compound & symmetry & system & experimental value & method & volume [Å3/atom] \\
\hline
diindium monoxide (In$_2$O) & I4$_1$/acd & - & - & DFT (r2SCAN) & 22.9 \\
BaS$_4$Y$_2$ & Cmcm & - & - & DFT (r2SCAN) & 26.0 \\
NiPd$_2$ & Immm & - & - & DFT (r2SCAN) & 13.7 \\
Lu$_2$O$_5$Zn$_2$ & C2/c & - & - & DFT (r2SCAN) & 13.1 \\
LuO$_3$Rh & Pnma & no spin & - & DFT (r2SCAN) & 11.1 \\
TiMnSi & Pnma & no spin & - & DFT (r2SCAN) & 13.2 \\
AlNTi & R3m & - & - & DFT (r2SCAN) & 12.5 \\
BiCu(CO3)2 & P21/c & - & - & r²SCAN+rVV10 & 12.3 \\
N$_5$U$_3$ & C2/c & - & - & DFT (r2SCAN) & 14.4 \\
silicon(IV) selenide (SiSe$_2$) & P2$_1$/c & - & SiSe2 (Ibam): volume 28.25 Å³/atom (diffraction) & r²SCAN+rVV10 & 26.6 \\
MoN$_4$Zn$_4$ & P$\bar{4}$3m & - & - & DFT (r2SCAN) & 12.1 \\
N$_2$Nb$_3$ & P$\bar{3}$1m & - & - & DFT (r2SCAN) & 12.4 \\